First-principles data

sodium copper chromium fluoride NaCu4CrF12 in No. 65 by PBE+U → total magnetic moment per atom 0.4 μB/atom
platinum cobalt tin sulfide PtCo3SnS2 in No. 166, [0001] axis strained uniaxially by +1.6% by GGA-PBEsol → lattice parameter a 5.151 angstrom, c-axis lattice parameter 13.32 angstrom, mass density 9.030 g/cm³, ⟨d_NN⟩ 2.279 angstrom, shortest Co nearest-neighbour distance 2.141 angstrom, longest Co bond length in the first coordination shell 2.141 angstrom
α-quartz GeO2 in No. 152 by GGA-PBE → average volume per atom 14 Å³ per atom [expt.: volume 13.53 Å³/atom (diffraction)]
PbSiGe2 in P-4m2 by rSCAN → mean density of states in a window of roughly ±0.2 eV centred on E_F 0.054 states/eV per atom
Heusler VFe2Al, [001] axis strained uniaxially by -3% by GGA-PBEsol → average volume per atom 11 Å³ per atom
Sr2ZrTiO6 in P4/mmm by SCAN → computed band gap 2.3 eV
InSeBr in No. 62 by PBE+D3 → heat of formation -0.7 eV atom⁻¹
Mg2ZnO3 in P-3m1, +1.2% biaxial strain in the (0001) plane by GW (G₀W₀@PBE) → computed smallest direct gap 5.498 eV
1T-NbSe2 in No. 164, -3% equibiaxial strain in (0001), other strain components zero by DFT-LDA → mean density of states in a window of roughly ±0.2 eV centred on E_F 0.514 states/eV per atom, Fermi-surface average of v_F 5.662 10⁵ m/s
Cu2O in Pn-3m by GGA-PBEsol → harmonic average of the effective mass of holes over crystal directions 0.348 m_0, isotropic shear modulus μ (Hill approximation) 5.65 GPa, Hill-averaged Young's modulus 16.72 GPa, C11 140.1 GPa, C12 125.2 GPa [expt.: hole mass 0.56 m_e, shear modulus 10.35 GPa (cuprite), Young's modulus 30.12 GPa (cuprite), C11 121 GPa, C12 100.3 GPa (pulse-echo)]
indium gallium aluminum nitride InGa2Al5N8 in No. 111 by SCAN → computed smallest direct gap 2.813 eV
gallium telluride GaTe, 2D sheet by PBE0@PBE → computed band gap 2.7 eV
ZnGeN2 in No. 187, in the unit cell of ZnSiN2 by GGA-PBE → ⟨d_NN⟩ 1.932 angstrom, average of the 5 shortest interatomic distances from the Ge site 2.012 angstrom
intermetallic FeCo in No. 166 by GGA-PBE → mass density 8.289 g/cm³, ⟨d_NN⟩ 2.518 angstrom, lattice parameter a 2.549 angstrom, c-axis lattice parameter 12.26 angstrom, average of the 12 shortest interatomic distances from the Co site 2.534 angstrom [expt.: FeCo (phase not stated): density 8.3 g/cm³ (Permendur, nominal 50% Co)]
hafnium oxide HfO2 in No. 141 by GGA-PBE (remark: doubtful: it includes the strain energy of another functional's geometry) → E − E_rutile 212.9 meV per atom
Sn4Se5S3 in Cm by r²SCAN → lattice parameter a 13.14 angstrom, cell length b 7.531 angstrom, c-axis lattice parameter 7.698 angstrom, mass density 5.161 g/cm³, ⟨d_NN⟩ 2.642 angstrom, angle between the a and c axes of the conventional cell 125.3 degrees
lithium gold oxide LiAuO in No. 70, at p = 20 GPa by WC → computed band gap 0.0 eV
chromium manganese germanide Cr3Mn3Ge2 in No. 187 by GGA-PBE → heat of formation 0.0 eV atom⁻¹
TaO2F in P4/mmm, -3.6% uniaxial strain along [001], other dimensions held by HSE06@PBE → computed band gap 3.3 eV [expt.: unstrained TaO2F (perovskite-type with empty A site, Pm-3m): band gap 4.1 eV (powder, diffuse reflectance)]
PbReS2Se2 in No. 156 by PET-OMat-S (machine-learned potential) (remark: doubtful: it includes the strain energy of another functional's geometry) → heat of formation 0.1 eV atom⁻¹
niobium arsenide NbAs in No. 225 by GGA-PBE → mass density 7.606 g/cm³, ⟨d_NN⟩ 2.636 angstrom, lattice parameter a 5.272 angstrom, minimum nearest-neighbour distance for Nb 2.636 angstrom [expt.: NbAs (tetragonal, I41md): density 7.93 g/cm³]
β-Sn by PET-OMat-S (machine-learned potential) → average volume per atom 28 Å³ per atom [expt.: volume 27.06 Å³/atom (298 K, diffraction)]
barium strontium titanium oxide BaSr2Ti3O9 in No. 164 by GGA-PBEsol → C33 340.0 GPa, C44 114.5 GPa, Voigt-Reuss-Hill Poisson ratio ν_VRH 0.239, speed of sound (longitudinal, polycrystalline) 7.837 km/s, S-wave velocity of the polycrystalline material 4.591 km/s, Debye temperature from elastic constants 661.4 K
chromium vanadium oxide CrVO3 in No. 155, +2% equibiaxial strain in (0001), other strain components zero by PBE+U → total magnetic moment per atom 0.0 μB/atom